Computed values

GGA-PBE gives TaWC in P3m1 a formation energy of -0.37 eV/atom.
r2SCAN+D3(BJ) predicts that ordered InOBr0.5I0.5 in P4mm has a calculated band gap of 0.29 eV.
GGA-PBEsol gives a free-standing 2D crystal of Ga3In3S2Se4 a lattice constant a of 3.801 Å, a lattice constant b of 19.81 Å, a mean distance to the nearest neighbour of 2.471 Å and a height between the outermost atoms of 5.139 Å.
LDA gives Ge2PbSnTe5 in P3m1 (remark: doubtful: it includes the strain energy of another functional's geometry) a formation energy of -0.13 eV/atom.
GGA-PBEsol gives BaHf2O6Pb in Pmm2 a lowest optical phonon at the zone centre (negative if imaginary) of 34.65 cm⁻¹.
GGA-PBE gives a sheet of GeSe (+3% biaxial strain in its plane) an electron effective mass of 0.25 m_e.
GGA-PBEsol predicts that CoFeMnPt in P4mm (ε_biax = -2.4% in the (100) plane) (remark: doubtful) has a lattice constant c of 6.412 Å, a density of 12.44 g/cm³, a mean distance to the nearest neighbour of 2.465 Å, a shortest distance from Co to its first shell of neighbours of 2.391 Å, a longest distance from Co to its first shell of neighbours of 2.832 Å and a strain normal to the (100) plane of 2.962 %.
r²SCAN predicts that AsGa2InP2 in P3m1 (at 4 GPa) (remark: without LO-TO splitting) has a highest zone-center phonon of 379 cm-1.
GGA-PBEsol predicts that Ge2SiN4 in I-42d (-3.6% biaxial strain in the (001) plane) has a lattice constant a of 6.515 Å, a lattice constant c of 6.920 Å, a density of 5.187 g/cm³, a mean distance to the nearest neighbour of 1.770 Å, a shortest distance from Ge to its first shell of neighbours of 1.840 Å and a longest distance from Ge to its first shell of neighbours of 1.849 Å.
GGA-PBE gives C2NbSi in P63mc a volume of 12.4 Å³/atom.
GGA-PBE gives a free-standing 2D crystal of MoS5SeW2 (uniaxial ε = +0.5% along the shortest lattice translation) (remark: doubtful) an electron affinity of 4.08 eV.
LDA gives LaAlGe in I41md (remark: doubtful: it includes the strain energy of another functional's geometry) a formation energy of -0.73 eV/atom.
MS2 gives MnGa2SiO6 in P-6m2 a magnetic moment of 0.47 μB/atom.
GGA-PBE gives Co3Li2NbO8 in P63mc (uniaxially strained by +1.2% along [11-20]) (remark: doubtful) a hole mass (harmonic mean over directions) of 3.863 m_e.
r²SCAN gives Al3GaAs4 in P-43m (-0.75% biaxial strain in the (111) plane) an energy relative to the unstrained cell of 1.493 meV/atom and a mean in-plane stress, positive in tension of -1.325 GPa.
PBEsol+D3(BJ) predicts that Ga2InP3 in P3m1 (ε_biax = +1.5% in the (0001) plane) has a hole mass (harmonic mean over directions) of 0.193 m_e, an energy relative to the unstrained cell of 5.122 meV/atom and a mean in-plane stress, positive in tension of 2.501 GPa.
GGA-PBE predicts that AlAs3GaIn in Imm2 has a lattice constant a of 4.157 Å, a lattice constant b of 4.164 Å, a lattice constant c of 17.68 Å, a density of 4.734 g/cm³, a mean distance to the nearest neighbour of 2.523 Å and a shortest distance from In to its first shell of neighbours of 2.642 Å.
GGA-PBEsol predicts that hexagonal CdS (ε_biax = +1.2% in the (11-20) plane) (remark: doubtful) has a static dielectric constant of 9.8. Experimentally, unstrained CdS (hexagonal, P63mc) has a static permittivity of 10 (at 1 MHz).
GGA-PBE gives InAuO in Cmme (-2.25% biaxial strain in the (001) plane, other dimensions held) a calculated band gap of 0.00 eV.
GGA-PBE gives AlCOTl in P63mc a formation energy of -0.15 eV/atom.
PW91 gives a free-standing 2D crystal of SSeSnZn (uniaxial strain of +2% in the sheet plane, transverse to the shortest primitive vector, no Poisson relaxation) a calculated smallest direct gap of 0.882 eV.
GGA-PBE gives ZrRuSi in P-62m (+3% biaxial strain in the (11-20) plane) a volume of 16.7 Å³/atom. When unstrained ZrRuSi (P-62m) is measured, the volume is 15.78 Å³/atom (diffraction).
GGA-PBE predicts that GeO4Zr in P4/mmm has a density of 6.042 g/cm³, a mean distance to the nearest neighbour of 2.148 Å, a lattice constant a of 3.536 Å, a lattice constant c of 5.009 Å and a mean distance from the Ge site to its 8 nearest neighbours of 2.138 Å.
GGA-PBE predicts that a free-standing 2D crystal of NbS2 has a density of states within about 0.2 eV of the Fermi level of 0.624 states/eV per atom and a mean in-plane Young's modulus of the sheet of 85.78 N/m.